Simulation summary

At the r2SCAN meta-GGA level, the (112) surface of BaTeF (P4/nmm) shows a vacuum work function of 3.50 eV.
At the r2SCAN meta-GGA level, the (131) Ni2ScB2C surface (No. 63) (spin polarisation off) shows a vacuum work function of 4.54 eV.
At the r2SCAN meta-GGA level, the (10-12) surface of HfTiN2 (P63/mmc) shows a vacuum work function of 3.01 eV.
According to r2SCAN meta-GGA, the (102) surface of molybdenum oxide (Mo2O) (No. 141) has a vacuum work function of 3.75 eV.
At the r²SCAN+rVV10 level, the (112) surface of silver chloride (AgCl2) (No. 141) shows a vacuum work function of 6.96 eV.
According to r2SCAN meta-GGA, the (20-21) surface of Mn-Co compound MnCo3 (No. 194) has a vacuum work function of 4.54 eV.
At the r2SCAN meta-GGA level, the (11-20) C40 VSi2 surface shows a vacuum work function of 4.30 eV. In experiments on VSi2 (P6422), the work function is 4.63 eV (photoemission in ultrahigh vacuum).
According to r²SCAN+rVV10, the (210) surface of Sc-Tc-Ni compound Sc2TcNi (No. 225) (spin polarisation off) has a vacuum work function of 3.44 eV.
At the r2SCAN meta-GGA level, the (301) surface of tantalum rhenium boride (TaReB) (No. 51) shows a vacuum work function of 4.44 eV.
At the r2SCAN meta-GGA level, the (110) surface of Y-Rh-In compound YRh2In (No. 225) shows a vacuum work function of 3.86 eV.
According to r2SCAN meta-GGA, the (01-15) Sc3B4O surface (No. 166) has a vacuum work function of 3.16 eV.
According to r2SCAN meta-GGA, the (60-1) surface of VO2(B) (C2/m) has a vacuum work function of 4.99 eV. In the lab, VO2 (P21/c) shows a work function of 4.81 eV.